1. Sr4As2O (space group I4/mmm): r2SCAN atomic volume 27.5 Å^3/atom
2. Si2C3H6 (space group R-3c): r2SCAN atomic volume 8.7 Å^3/atom
3. potassium chromium sulfide (KCr22S36) (space group P-1): r2SCAN+U atomic volume 20.2 Å^3/atom
4. intermetallic VZn2Al (space group P4/mmm): r2SCAN atomic volume 13.7 Å^3/atom
5. Mg7Ga8SiSe12S8 (space group P3m1): HSE06+D3 atomic volume 21.2 Å^3/atom
6. intermetallic Rh3Zn4 (space group R-3): r2SCAN atomic volume 13.3 Å^3/atom
7. NaWO3 (space group Im-3): r2SCAN atomic volume 11.5 Å^3/atom; vs experiment: NaWO3 (Pm-3m): volume 11.41 Å³/atom (diffraction)
8. gallium molybdenum oxide (Ga2MoO6) (space group Pbcn): r2SCAN atomic volume 10.2 Å^3/atom
9. intermetallic HfAu8 (space group P-31m): revTPSS atomic volume 17.3 Å^3/atom
10. La3Sb5O12 (space group I-43m): r2SCAN atomic volume 17.5 Å^3/atom
11. lead palladium tin oxide (Pb2PdSn3O12) (space group Cmmm): r2SCAN+rVV10 atomic volume 12.4 Å^3/atom
12. Mg16Pt9 (space group F-43m): r2SCAN atomic volume 17.6 Å^3/atom
13. Ti2Ge3As (space group Cmcm): r2SCAN atomic volume 16.4 Å^3/atom
14. VNi12CuZn2 (space group I4/mmm): r2SCAN atomic volume 10.9 Å^3/atom
15. Ba3SiTe3Se2 (space group Pccn): SCAN atomic volume 35.4 Å^3/atom
16. CsMgAs (space group P4/nmm): optB86b-vdW atomic volume 30.2 Å^3/atom
17. RbYTeSe (space group R3m): r2SCAN atomic volume 34.0 Å^3/atom
18. intermetallic Re2ZnAl (space group P4mm): r2SCAN atomic volume 14.1 Å^3/atom
19. aluminum telluride (Al2Te5) (space group C2/c): r2SCAN+rVV10 atomic volume 34.1 Å^3/atom
20. Li6CoAs8O24 (space group C2): r2SCAN+U atomic volume 11.8 Å^3/atom
21. rhodium copper germanide (Rh7CuGe8) (space group Cm): r2SCAN atomic volume 15.1 Å^3/atom
22. Zr4Ti2In2C3Bi2 (space group P-3m1): r2SCAN atomic volume 19.2 Å^3/atom
23. CsC8 (space group P63/mmc): r2SCAN atomic volume 14.4 Å^3/atom
24. MgCd3Te4 (space group I-42m): r2SCAN atomic volume 34.8 Å^3/atom